Computed values

r2SCAN+rVV10 predicts that YAl3Se6 [P1] has a theoretical energy gap of 0.99 eV.
r2SCAN predicts that KPtTe3 [P21/c] (no spin) has a theoretical energy gap of 0.00 eV.
HSE06 predicts that HgMnS2 [Pna21] has a theoretical energy gap of 2.02 eV.
r2SCANh gives caesium auride oxide [P63/mmc] a theoretical energy gap of 2.38 eV.
HSE06 predicts that the magnesium zinc gallium nitride MgZn2GaN3 [R3m] has a theoretical energy gap of 1.28 eV.
r2SCAN+rVV10 gives Cd3SeS2 [P-3m1] a theoretical energy gap of 0.28 eV.
Experiment gives Co2Si (Pnma) a band gap of 0 eV (metallic, no gap). r2SCAN gives Co2Si [I4/mcm] a theoretical energy gap of 0.00 eV.
HSE06 gives dipotassium monoxide [Pnma] a theoretical energy gap of 3.66 eV.
r2SCANh gives Be4Ga2Ge3SiN10 [P21] a theoretical energy gap of 4.70 eV.
HSE06 predicts that LiScGeS4 [P4122] has a theoretical energy gap of 2.00 eV.
r2SCAN gives the rhodium iridium oxide Rh3Ir2O7 [P3] a theoretical energy gap of 0.00 eV.
Experiment gives ZnSc2S4 (Fd-3m) a band gap of 2.07 eV (powder, diffuse reflectance). G0W0 with spin-orbit coupling gives the zinc scandium sulfide ZnSc2S4 [Pnma] a theoretical energy gap of 3.16 eV.